DFT results

Nb2WSeS5 in Cm | rVV10 | volume 20 A^3/atom
IrRu2W in Cmcm | r2SCAN+SOC | volume 14 A^3/atom
Fe2MnNi in R-3m | PET-OMat-S (machine-learned potential) | volume 11 A^3/atom
CLa3Sb in Pm-3m | r2SCAN-L | volume 28 A^3/atom
La4PPdSSe in P2/m | HISS | volume 27 A^3/atom
Cu3Sn in P6_3/mmc | PBEsol | volume 14 A^3/atom; vs experiment: Cu3Sn (Cmcm): volume = 14.29 Å³/atom (293 K, diffraction)
Pb4SnS4Se in I4mm | PBEsol | volume 26 A^3/atom
Al6Co5Ni in P2/m | EAM (force field) | volume 13 A^3/atom
Co7Pt3 in C2/m | r2SCAN | volume 12 A^3/atom
In3Mg4Pt4Zn in P-43m | PBEsol | volume 20 A^3/atom
HgPo (mercury polonide) in P3_121 | PBEsol | volume 32 A^3/atom; vs experiment: HgPo (Fm-3m): volume = 30.52 Å³/atom (diffraction)
Hg2Zn8S2Te7Se in C2 | PBEsol | volume 27 A^3/atom
MgO4SiZn in Cm | r2SCAN | volume 11 A^3/atom
AgAl8Au6CuLa4 in I-42m | GAM | volume 21 A^3/atom
CoCu2GeO5 in C2/m | PBEsol (remark: doubtful) | volume 12 A^3/atom
HgTlCl in P4/nmm | r2SCAN | volume 30 A^3/atom
SSe2SiSn2Te in Cm | r2SCAN | volume 32 A^3/atom
Cd2CuGaSTe3 in Cm | PET-OMat-S (machine-learned potential) | volume 29 A^3/atom
As3B2Ga in Cm | r2SCAN | volume 16 A^3/atom
Co6BSnPb in F-43m | r2SCAN | volume 13 A^3/atom
Ag8Al in I4/mmm | EAM (force field) | volume 17 A^3/atom
Cu2Ga2Se5Zn in Cm | LDA | volume 21 A^3/atom
Na2SbScSe4 in P2/m | r2SCAN | volume 24 A^3/atom
MgSe4TeZn4 in Imm2 | PET-OMat-S (machine-learned potential) | volume 25 A^3/atom
Ag2Cr2S6Sb in C2/m | MACE-MPA-0 (machine-learned potential) | volume 23 A^3/atom
Au2CNRh2Sr4 in I4/mmm | PBEsol | volume 22 A^3/atom
Cs4SSeTe4Tl4 in P-1 | r2SCAN | volume 43 A^3/atom
In2MgSe2Te2 in C2 | LDA | volume 30 A^3/atom
BrCsF2Sn in Cm | PBEsol | volume 30 A^3/atom
RhTa5 in Cmmm | PBEsol | volume 17 A^3/atom
MnTe4 in P4/mcc | PET-OMat-S (machine-learned potential) (remark: not the ground state) | volume 30 A^3/atom
In5AlN3As3 in P31m | BEEF-vdW | volume 21 A^3/atom